| formula | space group | case | method | remark | highest zone-center phonon [cm-1] | measured |
|---|---|---|---|---|---|---|
| ZrS$_{2}$ | No. 225 | - | PET-OMAD-S (machine-learned potential) | without LO-TO splitting | 257 | ZrS2 (1T trigonal, P-3m1): highest zone-centre phonon = 334 cm⁻¹ (300 K, micro-Raman spectroscopy) |
| CsCl-type RuSc | - | 16 GPa | TPSS | without LO-TO splitting | 258 | - |
| AlGaTi$_{2}$ | No. 65 | - | DFT-PBEsol | without LO-TO splitting | 347 | - |
| Be$_{2}$C | No. 225 | (110) biaxial strain, ε = +2.4% | DFT-PBEsol | without LO-TO splitting | 696 | - |